## V2Cr3 (I4/mmm), -1% biaxial strain in the (001) plane
DFT-r2SCAN results
average volume per atom: 11.8 Å3/atom

## tetragonal Ga$_{3}$BiTe$_{2}$ (I4/mmm)
DFT-PBEsol results
average volume per atom: 24.8 Å3/atom

## trigonal Tl$_{2}$LiMnH$_{6}$ (P-3m1)
DFT-PBEsol results
E$_{f}$: 0.07 eV per atom

## monoclinic Cd$_{5}$HgS$_{3}$Te$_{3}$ (Cm), (001) biaxial strain, ε = +0.8%
M06-SX results
calculated energy gap: 1.17 eV

## Ba2Pd3O5 (Cmmm), at 20 GPa
DFT-r2SCAN results
average volume per atom: 13.6 Å3/atom

## rhombohedral Sc$_{3}$N (R-3c)
DFT-r2SCAN results
cell length a: 5.669 Å
unit-cell parameter c: 15.71 Å
density: 3.391 g/cm³
mean NN distance: 2.252 Å
shortest N–X distance (X in the first shell): 2.252 Å
longest N–neighbour distance in the first coordination sphere: 2.252 Å

## Fe2N (P-3m1)
DFT-HSE06 results
maximum spin magnetic moment on a single atom: 3.152 μB
observed: Fe2N (Pbcn): ordered moment 0.06 μB (for Fe, average moment per Fe)

## trigonal ZnIrBr$_{6}$ (P-3)
PET-OMAD-S (machine-learned potential) results
bulk modulus B$_{0}$: 13 GPa

## trigonal Ag$_{3}$AlGa$_{2}$S$_{6}$ (P31c), under uniaxial strain of +2.4% in the [11-20] direction, other dimensions fixed
PET-OMat-S (machine-learned potential) results
strain energy: 0.067 meV per atom
uniaxial normal stress (compression negative): 0.711 GPa

## cubic TaCu$_{2}$ (Fd-3m), under biaxial strain of +1.6% in the (110) plane, other dimensions fixed
DFT-PBEsol results
mean density of states in a window of roughly ±0.2 eV centred on E$_{F}$: 1.786 states/eV per atom
strain energy: 8.591 meV per atom
half-trace of the in-plane stress tensor (compression negative): 6.337 GPa

## tetragonal Pd$_{2}$NiGa (P4/mmm)
DFT-r2SCAN results
elastic stiffness c12: 141.2 GPa
elastic stiffness c13: 161.3 GPa
elastic stiffness c33: 215.7 GPa
elastic stiffness c44: 91.12 GPa
maximum spin magnetic moment on a single atom: 0.631 μB
ν$_{H}$: 0.343

## Ag5F4Br (I4/m)
DFT-r2SCAN results
average volume per atom: 16.4 Å3/atom

## orthorhombic RbHg$_{2}$ScTe$_{4}$ (I222)
DFT-HSE06 results
average volume per atom: 40.9 Å3/atom

## Ga2Al2NP3 (Cm), +1% biaxial strain in the (100) plane
DFT-HSE06 results
cell length a: 12.17 Å
unit-cell edge length b: 3.700 Å
unit-cell parameter c: 6.433 Å
density: 3.505 g/cm³
mean NN distance: 2.156 Å
shortest Al–X distance (X in the first shell): 1.946 Å

## trigonal Bi$_{2}$SiN$_{2}$O$_{2}$ (P-3m1), using the Bi$_{2}$CN$_{2}$O$_{2}$ cell parameters
mTASK results
onset of the high-absorption region (α ≥ 10/μm): 2.203 eV
R at 589 nm: 24.68 %
refractive index at 589 nm: 2.914
optical constant k at λ = 589 nm: 0.393
refractive index at 193 nm: 2.451
optical constant k at λ = 193 nm: 1.087

## tetragonal strontium aluminum tantalate (P4/mmm), initial structure: P4/mmm, variant 1
HSE06+BSE results
RI at 589 nm (incl. excitons): 2.102

## trigonal Al$_{3}$B$_{3}$N$_{4}$As$_{2}$ (P3m1), (0001) biaxial strain, ε = -1%
r2SCAN+rVV10 results
cell length a: 2.920 Å
unit-cell parameter c: 18.02 Å
density: 3.985 g/cm³
mean NN distance: 1.759 Å
shortest As–X distance (X in the first shell): 1.940 Å
longest As–neighbour distance in the first coordination sphere: 2.019 Å

## tetragonal SrY$_{3}$Mg$_{4}$ (P4/mmm)
mBEEF results
mean density of states in a window of roughly ±0.2 eV centred on E$_{F}$: 1.016 states/eV per atom

## Ge10SiC (Cm)
DFT-PBEsol results
E$_{f}$: 0.22 eV per atom

## Zr4NbN4 (I4/m)
DFT-r2SCAN results
cell length a: 7.114 Å
unit-cell parameter c: 4.629 Å
density: 7.284 g/cm³
mean NN distance: 2.224 Å

## Fe-langasite Sr$_{3}$Fe$_{3}$Si$_{2}$SbO$_{14}$, 120° magnetic order
r2SCANh results
calculated E$_{g}$ (direct): 3.757 eV
maximum spin magnetic moment on a single atom: 3.811 μB
energy difference E − E(ferromagnetic start): -16.98 meV per Fe atom
observed: Sr3Fe3Si2SbO14 (P321): ordered moment 4.31 μB (for Fe, 1.8 K, neutron powder diffraction)

## tetragonal Co$_{3}$Ni (P4/mmm)
DFT-HSE06 results
remark: doubtful: it includes the strain energy of another functional's geometry
E$_{f}$: -0.10 eV per atom

## Hf4GaO8 (F-43m), -1.5% biaxial strain in the (001) plane, other dimensions held
DFT-r2SCAN results
mean density of states in a window of roughly ±0.4 eV centred on E$_{F}$: 0.219 states/eV per atom
strain energy: 5.437 meV per atom
half-trace of the in-plane stress tensor (compression negative): -3.965 GPa

## monoclinic C$_{6}$H$_{6}$Se$_{4}$ (P2$_{1}$)
DFT (LDA) results
calculated energy gap: 0.76 eV

## monoclinic C$_{5}$H$_{7}$N$_{3}$O$_{3}$ (P2$_{1}$/c), at a pressure of 4 GPa
rVV10 results
calculated energy gap: 1.66 eV

## SrTeF6 (C2/m)
DFT-r2SCAN results
average volume per atom: 21.6 Å3/atom

## trigonal Sn$_{2}$ZrSSe$_{5}$ (P3m1)
DFT-HSE06 results
calculated E$_{g}$ (direct): 1.600 eV

## Y2Fe2In (Cmmm), +1.6% biaxial strain in the (010) plane
DFT-r2SCAN results
longest Fe–neighbour distance in the first coordination sphere: 2.112 Å
strain component in the direction normal to (010): -1.596 %

## tetragonal BaZnCd$_{6}$ (P4/mmm)
MS-B86bl results
mean density of states in a window of roughly ±0.2 eV centred on E$_{F}$: 0.468 states/eV per atom

## hexagonal Hf$_{4}$MgC$_{2}$As (P-6m2)
DFT-r2SCAN results
cell length a: 3.344 Å
unit-cell parameter c: 14.06 Å
density: 10.21 g/cm³
mean NN distance: 2.465 Å
shortest Mg–X distance (X in the first shell): 3.282 Å
longest Mg–neighbour distance in the first coordination sphere: 3.344 Å

## cubic ZrRuCoAl (F-43m)
DFT-r2SCAN results
E$_{f}$: -0.63 eV per atom

## FeBr2 (C2/m), on the lattice of MnBr2
optB86b-vdW results
mean density of states in a window of roughly ±0.4 eV centred on E$_{F}$: 1.011 states/eV per atom
maximum spin magnetic moment on a single atom: 3.448 μB
observed: unstrained FeBr2 (hexagonal, P-3m1): ordered moment 4.4 μB (for Fe, neutron diffraction)